DFT results

With EAM (force field), we obtain for the Mo₂Ti(010) surface (space group Fmmm) (6.9 Å thick) a surface energy γ of 1.9 J m⁻². With DFT (PBE), we obtain for TaLaO₄ (space group Cmc2₁) a computed lowest direct band-gap energy E_dir of 3.594 eV. Calculations on Bi₂Sb₂SeTe₅ (space group Cm) with PET-OMAD-S (machine-learned potential) (remark: without LO-TO splitting) yield a top zone-centre optical mode of 153 cm^-1. With DFT (PBE), we obtain for the M'-type TaYO₄(010) surface (16.3 Å thick) an EA of 3.5 eV. With DFT (PBEsol), we obtain for the Sb₄Se₃Te₃(010) surface (space group C2/m) (6.2 Å thick) a vacuum work function of 4.8 eV. Calculations on a neutral missing tantalum atom (VTa) in WTaSSe₃ (space group P3m1) (supercell of 24 atoms) with optB88-vdW yield a density of states N(E) averaged over approximately E_F ± 0.4 eV of 0.297 states/eV per atom. With DFT (PBE), we obtain for the TiZrPb₂O₆(010) surface (space group Amm2) (12.0 Å thick) a surface energy γ of 0.6 J m⁻². With PBEsol+D3(BJ), we obtain for Sb2SeTe2 (space group R3m) a computed largest energy gap near the Fermi level of 0.225 eV and a computed HOMO-LUMO gap of 0.225 eV. In experiments on Sb2SeTe2 (R-3m), the band gap is 0.34 eV (296 K, optical transmission). Calculations on a slab model of the (111) surface of Al (thickness t ≈ 9 Å) with DFT (PBEsol) yield a density of states N(E) averaged over approximately E_F ± 0.2 eV of 0.459 states/eV per atom. With WC, we obtain for the Sn₈AuPd(010) surface (space group C222) (17.6 Å thick) a density of states N(E) averaged over approximately E_F ± 0.2 eV of 0.465 states/eV per atom. With DFT-LDA, we obtain for the (001) surface of galena (PbS) (8.8 Å thick) an EA of 3.7 eV. In the lab, PbS (Fm-3m) shows an electron affinity of 4.6 eV (300 K). Calculations on an isolated sheet of Ni₂Cl₃Br (space group C2/m) (1 monolayer) with DFT (PBE) yield an ionization potential (IP) of 6.4 eV. With DFT (PBEsol), we obtain for a neutral O vacancy (site 4 of 4) in PbSi3O8 (space group C2) (24-atom cell) a displacement d_max of the most displaced host atom of 0.560 Å. Calculations on the (110) surface of NbTaMo2 (space group Fm-3m) (4.5 Å film) with DFT (PBE) yield a vacuum work function of 4.5 eV. Calculations on the (010) surface of YIn2N3 (space group Immm) (7.2 Å film) with PBE+rVV10L yield an EA of 3.7 eV. With DFT-LDA, we obtain for substitutional copper (CuNi) in Ni (site fraction 1/27) a density of states N(E) averaged over approximately E_F ± 0.4 eV of 1.495 states/eV per atom, a spin polarisation in the vicinity of the Fermi level of -61.13 % and a largest local magnetic moment (spin contribution) of 0.653 μ_B. Calculations on Cs4LiFeBr8 (space group P4/mmm) with DFT (PBEsol) yield a length of lattice vector a of 7.972 Å and a unit-cell parameter c of 9.382 Å. With DFT (PBEsol), we obtain for W₃Ti (space group Cmmm) a length of lattice vector a of 3.151 Å, a lattice parameter b of 4.475 Å, a unit-cell parameter c of 8.877 Å, a density of 15.90 g cm⁻³, an avg. NN distance r_NN of 2.718 Å and a shortest interatomic contact of 2.714 Å. With PET-OMat-S (machine-learned potential), we obtain for MnTe2 (space group Pa-3) an atomic volume of 21 Å³/atom. With DFT (PBE), we obtain for a (111) film of Ag3In (about 10 Å thick, with Cd for the outermost Ag) a vacuum work function of 3.9 eV. With DFT-LDA, we obtain for the B20 MnSi(001) surface (8.9 Å thick) a density of states N(E) averaged over approximately E_F ± 0.2 eV of 0.799 states/eV per atom, a spin polarisation in the vicinity of the Fermi level of -18.88 % and a largest local magnetic moment (spin contribution) of 2.396 μ_B. With DFT (PBE), we obtain for a gallium-on-zinc substitution (GaZn) (site 2 of 5) in Zn₅Cd₂STe₆ (space group R3m) (20% Ga doping) (remark: doubtful) a M_tot per cell of 0.112 μ_B and a largest local magnetic moment (spin contribution) of 0.032 μ_B. Calculations on the Sn₃Mg₂O₈(100) surface (space group C2/m) (4.9 Å thick) with PBE+D3(BJ) yield a computed lowest direct band-gap energy E_dir of 2.723 eV. With PET-OMat-S (machine-learned potential), we obtain for Hf₃CN₂ (space group Immm) a bulk modulus B of 248 GPa.